iron(III) oxyfluoride (space group Pnma) | r²SCAN+U | C11 142 GPa | C12 76.5 GPa | C13 87.2 GPa | C22 243 GPa | C23 75.5 GPa | C33 110 GPa
NaGdCoWO6 (space group P21) | r²SCAN+U | atomic volume 11.7 Å³ per atom
rubidium mercury indium sulfide (RbHg2InS4) (space group I222) | DFT-HSE06 | computed minimum direct energy gap 2.88 eV | computed energy gap including spin-orbit interaction 2.68 eV | computed smallest same-k valence-to-conduction gap with SOC 2.89 eV
CaTiSn(PO4)3 (space group R3c) | r²SCAN+U | energy separation between the spin-up and spin-down valence band maxima 2.56 eV | spin splitting between the conduction band edges 0.01 eV
C12H14Cl4N4O2Pt (space group P-1) | r²SCAN+rVV10 | E_coh (SOC) 4.67 eV/atom
Fe4CoB2P (space group I4/mcm) | DFT-r2SCAN | product of resistivity and electron mean free path along the least favourable axis 13.8 ×10⁻¹⁶ Ω m² | transport spin polarisation 52 %
HfRhCuSn (space group F-43m) | DFT-r2SCAN | mean net atomic charge of Hf from Bader analysis 1.60 e | mean net atomic charge of Rh from Bader analysis -1.35 e | mean net atomic charge of Cu from Bader analysis -0.29 e | mean net atomic charge of Sn from Bader analysis 0.05 e
Ti4V2C3As3 (space group C2/c) | DFT-r2SCAN | product of resistivity and electron mean free path along the least favourable axis 20.8 ×10⁻¹⁶ Ω m²
CaSiSe3 (space group P21/c) | DFT-HSE06 | computed minimum direct energy gap 2.96 eV | computed energy gap including spin-orbit interaction 2.75 eV
La-Mg compound La5Mg3 (space group P4/mmm) | DFT-r2SCAN | magnetization M 0.24 μ_B/atom
Zr2Al3 (space group P4/m) | DFT-r2SCAN | E_f -0.52 eV/atom; vs measured: Zr2Al3 (orthorhombic Zr2Al3 type (oF40), Fdd2): formation enthalpy = -0.6177 eV/atom (298 K, solution calorimetry in liquid Al)
Mg-Pt-Sn compound Mg5Pt6Sn (space group Cmmm) | DFT-r2SCAN | C11 222 GPa | C12 104 GPa | C13 113 GPa | C22 222 GPa | C23 114 GPa | C33 195 GPa